Computed values

B2 cobalt aluminide, under uniaxial strain of +2% in the [111] direction, other dimensions fixed | PBE | DOS within ~0.2 eV of E_F: 0.466 states/eV per atom | average electron speed at the Fermi level: 2.999 10⁵ m/s | energy relative to the unstrained structure: 4.928 meV atom⁻¹ | uniaxial normal stress (compression negative): 6.735 GPa
SiO2 (Fddd), +1% uniaxial strain along [100] | PBEsol | effective mass of electrons: 0.52 m0; vs expt.: SiO2 (amorphous): electron mass 0.5 m_e (film, tunnelling effective mass, thermally grown thin oxide, Fowler-Nordheim tunnelling)
K2ClBr (R-3m) | SevenNet-0+D3(BJ) (machine-learned potential) | ΔE relative to the C2/m configuration: -1.702 meV atom⁻¹
beta-LiAg (#221), +2% [110] uniaxial strain | PBEsol | atomic volume: 15.1 Å³ per atom; vs expt.: unstrained LiAg (Pm-3m): volume 15.90 Å³/atom (diffraction)
Zr₂Sn₂SSe₇, freestanding sheet, +1.2% in-plane uniaxial strain perpendicular to the shortest lattice vector | PBEsol | cell parameter a: 7.370 Å | b: 13.46 Å | mean nearest-neighbor separation: 2.637 Å | thickness t measured between outermost atomic centres: 3.235 Å | shortest bond length from S to its first coordination sphere: 2.528 Å | maximum distance from S to its first-shell neighbors: 2.595 Å
RbBa2PCl2 (P-6m2), on the lattice of CsBa2PCl2 | PBE0 | calculated energy band gap: 2.54 eV
InAlN2 (Cm) | PET-OMAD-S (machine-learned potential) | atomic volume: 12.8 Å³ per atom
V₃Mn₃Sn₂ (#6), +1% [010] uniaxial strain | PBEsol (remark: doubtful) | maximum distance from V to its first-shell neighbors: 3.067 Å | average transverse strain: -0.281 %
high-temperature hexagonal cesium copper trichloride, P = 3 GPa | LDA | calculated energy band gap: 0.00 eV; vs expt.: CsCuCl3 (hexagonal, P6122): optical gap 2.2 eV (film, 298 K, direct, UV-Vis Tauc plot)
Ga₃ScO₆ (#146) | PBEsol | direction-averaged hole mass m_h (harmonic mean): 1.874 m0
W3MoS7Te, sheet | HSE06@PBE (remark: doubtful) | ionisation energy: 5.50 eV
InGaN₂ (#166), P = 16 GPa | PBEsol | ΔV/V: -6.606 %
RuNiAl2 (P4/mmm) | AM05 | DOS within ~0.2 eV of E_F: 0.357 states/eV per atom | average electron speed at the Fermi level: 5.260 10⁵ m/s
hcp Li (P63/mmc) | LDA | atomic volume: 19.0 Å³ per atom; vs expt.: volume 21.34 Å³/atom (78 K, diffraction)
TaNbC2 (Pmmn) | PBE | formation energy: -0.63 eV/atom
KZn₂Al₂ (#139) | PBEsol (remark: without LO-TO splitting) | highest optical phonon frequency at Γ: 285 cm^-1
Re₂AgGa (#123) | PBEsol | DOS within ~0.2 eV of E_F: 0.843 states/eV per atom | average electron speed at the Fermi level: 4.474 10⁵ m/s
alpha-bismuth selenide | PBE+D3(BJ) (remark: doubtful: the gap is so narrow that the bands may be crossed or inverted) | calculated minimum vertical band gap: 0.126 eV; vs expt.: band gap 0.28 eV (tetradymite type)
TiPtS₂Se₂ (#164), under biaxial strain of +3% in the (0001) plane | rev-vdW-DF2 | strain perpendicular to the (0001) plane: -3.030 %
ScIn3N4 (Cm), +2.4% biaxial strain in the (001) plane | PBEsol | cell parameter a: 13.11 Å | b: 3.617 Å | lattice constant c: 6.017 Å | density: 5.964 g cm⁻³ | mean nearest-neighbor separation: 2.140 Å | shortest bond length from Sc to its first coordination sphere: 2.113 Å
hexagonal nickel(II) telluride | r2SCAN | density: 8.475 g cm⁻³ | mean nearest-neighbor separation: 2.652 Å | cell parameter a: 3.990 Å | lattice constant c: 5.295 Å | avg. NN distance at the Te site (6 neighbors): 2.657 Å; vs expt.: density 8.5 g/cm³ (NiAs type, X-ray density, X-ray powder diffraction), a = 3.957, c = 5.354 Å (NiAs type)
KFe₂BiAs (#107) | PBEsol | cell parameter a: 3.567 Å | lattice constant c: 16.76 Å | density: 6.769 g cm⁻³ | mean nearest-neighbor separation: 2.606 Å | shortest bond length from Fe to its first coordination sphere: 2.370 Å | maximum distance from Fe to its first-shell neighbors: 2.678 Å
β-zinc pyrovanadate (#12), P = 3 GPa | GLLB-SC | effective mass of electrons: 1.71 m0
CsSe₂O₆ (#166), in the CsTe₂O₆ lattice | PBE (remark: doubtful) | DOS within ~0.4 eV of E_F: 0.248 states/eV per atom
Hf₃Si₃N₈ (#146), +1.5% [11̄00] uniaxial strain | PBEsol (remark: doubtful: the k-points may have missed a band edge, or a crossing of bands) | calculated energy band gap: 2.71 eV
Ge3C (Pmn21) | PET-OMAD-S (machine-learned potential) | B_0: 100 GPa
InAl2P3 (Pmm2), -3.6% biaxial strain in the (010) plane | MS2 | calculated energy band gap: 1.20 eV
LaIr₃Pb₂ (#191) | optB86b-vdW | DOS within ~0.2 eV of E_F: 0.549 states/eV per atom
NiCu₄ (#166), +1.2% [0001] uniaxial strain | PBEsol | atomic volume: 11.1 Å³ per atom
Ga2AlP2Sb (Cm) | PET-MAD-S 1.6 (machine-learned potential) | lowest optical-branch frequency at the BZ center (negative for an imaginary mode): 78.68 cm^-1
AgHgAsTe3 (Cc) | PBEsol (remark: doubtful) | direction-averaged hole mass m_h (harmonic mean): 0.278 m0
chalcopyrite magnesium silicon nitride, -1.5% [110] uniaxial strain | PBE | atomic volume: 10.7 Å³ per atom